Cd2MgHg2ZnS6 (Cm), -1% biaxial strain in the (001) plane by HSE => calculated direct gap E_g,dir 1.846 eV
Al4BAs3P2 (R3m) by HSE12 => calculated direct gap E_g,dir 1.566 eV
Rb₂Na₂ThO₄ (#12) by HSE => calculated direct gap E_g,dir 3.370 eV
AgIn₅S₈ (#111) by HSE => calculated direct gap E_g,dir 1.889 eV
ZrSe₂ (#166) by DFT-LDA => calculated direct gap E_g,dir 0.987 eV; vs experiment: ZrSe2 (P-3m1): smallest direct gap = 1.61 eV
CaC2-type BaO₂, under +3.6% shear between [001] and [110] by PBEsol0 => calculated direct gap E_g,dir 4.439 eV
Ba₂SrBr₆ (#189) by GGA-PBEsol => calculated direct gap E_g,dir 3.499 eV
InGa3P2As2 (P3m1), at 1 GPa by WC => calculated direct gap E_g,dir 0.487 eV
Ra3SrSe4 (Cmmm), on the lattice of Ra3SrS4 by GGA-PBEsol => calculated direct gap E_g,dir 1.642 eV
Cd₂ZnTe₃ (#156) by HISS+SOC => calculated direct gap E_g,dir 1.578 eV
scheelite CaWO₄ by GGA-PBEsol => calculated direct gap E_g,dir 4.093 eV
Pb₃SnS₄ (#123) by HSE => calculated direct gap E_g,dir 0.261 eV